First-principles data

According to r²SCAN+D3(BJ), a S atom occupying an I lattice site (S_I) (site 3 of 6) in MgI2 (P3m1, No. 156) (1 in 24) has a ΔE_sub of 1.76 eV.
At the LAK level, Ga2Mg5Bi (I4/mmm) (remark: doubtful: it includes the strain energy of another functional's geometry) shows a formation enthalpy of 0.02 eV/atom.
At the r2SCAN meta-GGA level, the neutral Zr vacancy (V_Zr) in ordered Hf0.5Zr0.5As0.5P0.5 (R3m, No. 160) (28-atom cell) shows an average nearest-neighbor outward relaxation at the defect site of -0.004 Å and a largest host-atom relaxation distance of 0.101 Å.
According to DFT (PBEsol), the neutral Zr vacancy (V_Zr) in Zr6BI12 (R-3, No. 148) (38-atom cell) has a density of states N(E) averaged over approximately E_F ± 0.4 eV of 0.202 states/eV per atom.
According to PET-OMat-S (machine-learned potential), the (0001) face of Au3Ag3Ga (P63/m, No. 176) (11.8 Å film) has a surface formation energy of 0.65 J/m2.
At the r2SCAN meta-GGA level, the (100) face of CoZnSn (Ama2, No. 40) (10.3 Å film) shows a work function φ of 4.55 eV.
At the DFT (PBEsol) level, GeSi8C3 (Pmm2, No. 25) shows a density of states N(E) averaged over approximately E_F ± 0.4 eV of 0.153 states/eV per atom.
At the HSE06 hybrid DFT level, LaAuS2 (Pmma, No. 51) shows a computed largest energy gap near the Fermi level of 0.684 eV and a computed gap between the highest occupied and lowest unoccupied levels of 0.684 eV.
In the lab, PdSeO3 (P21/m) shows an optical gap of 2.71 eV (nanostructure, 2 layers, UV-vis absorption). According to M06-SX, PdSeO3 (P21/m) has a computed band gap E_g of 3.63 eV.
According to optB86b-vdW, the neutral Ta vacancy (V_Ta) (next to 3 Al, 12 Cr and 1 Ta) in HfTa2Cr8Al (P3m1, No. 156) (36-atom cell) has a density of states N(E) averaged over approximately E_F ± 0.4 eV of 0.963 states/eV per atom.
At the DFT (PBEsol) level, the (11-20) face of Ba2NiZn (R3m, No. 160) (8.7 Å film) shows a surface formation energy of 0.55 J/m2.
According to DFT-LDA, the (100) face of CaRh2Ge2 (I4/mmm, No. 139) (8.2 Å film) has a density of states N(E) averaged over approximately E_F ± 0.2 eV of 0.437 states/eV per atom.
At the HSE06 hybrid DFT level, a Na atom occupying a K lattice site (Na_K) in CsKMgPb (Ama2, No. 40) (1 in 8) shows a ΔE_sub of 0.25 eV.
According to BLYP, TiCu2F8 (P-3m1, No. 164) (remark: doubtful) has a volume of 12.8 Å^3/atom.
At the r2SCAN meta-GGA level, ordered In0.5Ga0.5Te (I4/mcm, No. 140) (remark: doubtful: it includes the strain energy of another functional's geometry) shows a formation enthalpy of -0.35 eV/atom.
At the r²SCAN+D3(BJ) level, a Zn atom occupying a Cd lattice site (Zn_Cd) in ordered Mg0.25Cd0.25Hg0.5Se (I-42m, No. 121) (1 in 4) shows a computed largest energy gap near the Fermi level of 0.703 eV and a computed gap between the highest occupied and lowest unoccupied levels of 0.703 eV.
According to DFT-LDA, CuSbAs2 (I-42d) has a density of states N(E) averaged over approximately E_F ± 0.4 eV of 0.226 states/eV per atom.
According to HSE06 hybrid DFT, the neutral Si vacancy (V_Si) in CaPdAlSi2 (I-4m2, No. 119) (45-atom cell, from the pure elements) (remark: doubtful: it includes the strain energy of another functional's geometry) has a defect formation enthalpy ΔH_f of 1.26 eV.
According to DFT (PBEsol), the (101) surface of La4YGa5 (P4/mmm) (3.6 Å film) has a density of states N(E) averaged over approximately E_F ± 0.2 eV of 1.334 states/eV per atom.
According to DFT-LDA, the (0001) face of Sc4Co2Au (R-3m, No. 166) (7.1 Å film) (remark: doubtful: it includes the strain energy of another functional's geometry) has a surface formation energy of 1.41 J/m2.
According to r²SCAN+SOC, a Sn atom occupying a Pb lattice site (Sn_Pb) in Pb2TiNbO6 (P4/mmm, No. 123) (1 in 8) has a ΔE_sub of 0.27 eV.
At the HSE06 hybrid DFT level, the (11-20) surface of TaCrB4 (P6/mmm) (4.6 Å film) shows a density of states N(E) averaged over approximately E_F ± 0.2 eV of 0.244 states/eV per atom and a spin polarization near the Fermi level of -10.74 %.
According to OFR2, the neutral Pt vacancy (V_Pt) in LaPtGaN (P4/nmm, No. 129) (32-atom cell) has a density of states N(E) averaged over approximately E_F ± 0.4 eV of 0.349 states/eV per atom.
According to DFT-LDA, the (001) face of Ag8Sn (I4/mmm, No. 139) (6.1 Å film) (remark: doubtful: it includes the strain energy of another functional's geometry) has a surface formation energy of 1.17 J/m2.